Q: What does r²SCAN give for GaMg₄Ba₅ (P4/mmm)?
A: The mean atomic volume is 40.1 Å³/atom.

Q: What does r²SCAN give for GaSrAtO₆ (P3̄1c)?
A: The mean atomic volume is 14.5 Å³/atom.

Q: What does r²SCAN give for Zr4AlSn (I422)?
A: The mean atomic volume is 21.9 Å³/atom.

Task: estimate the r²SCAN result for SnAgLaSr (F4̄3m).
Answer: mean atomic volume 30.3 Å³/atom

Measurements on C6H7ClINO4 (P-1) find a volume of 11.91 Å³/atom (298 K, diffraction).
Task: estimate the r2SCAN+rVV10 result for C₆H₇ClINO₄ (P1̄).
Answer: mean atomic volume 11.2 Å³/atom

Q: What does r2SCAN+rVV10 give for Nb₃SBr₆Cl (P3m1)?
A: The mean atomic volume is 24.8 Å³/atom.

Q: What does r²SCAN give for Pd₂Ni₂Ti₂HfAs₄ (Pm)?
A: The mean atomic volume is 16.0 Å³/atom.

Task: estimate the r²SCAN result for Sn₂PdSr (R3̄m).
Answer: mean atomic volume 26.6 Å³/atom

Q: What does r²SCAN give for Ga₅ZnZr₆ (Immm)?
A: The mean atomic volume is 18.6 Å³/atom.

Q: What does r²SCAN give for PdFeTa₂ (P4/mmm)?
A: The mean atomic volume is 15.3 Å³/atom.

Task: estimate the r²SCAN result for Ag₆SrF₈ (R3̄).
Answer: mean atomic volume 15.6 Å³/atom

Q: What does r²SCAN give for PtYSi₃ (P2/m)?
A: The mean atomic volume is 17.9 Å³/atom.

Q: What does r²SCAN give for FeVNb₂ (P4/mmm)?
A: The mean atomic volume is 15.1 Å³/atom.

Task: estimate the r²SCAN result for VTi (Pm).
Answer: mean atomic volume 15.9 Å³/atom

In experiments on C16H12O11U (P-1), the volume is 11.10 Å³/atom (296 K, diffraction).
Task: estimate the r2SCAN+rVV10 result for C₁₆H₁₂O₁₁U (P1̄).
Answer: mean atomic volume 10.5 Å³/atom

In the lab, Co3(PO4)2·H2O (P21/c) shows a volume of 11.00 Å³/atom (150 K, diffraction).
Task: estimate the r2SCAN+U result for Co3(PO4)2·H2O (P21/c).
Answer: mean atomic volume 11.2 Å³/atom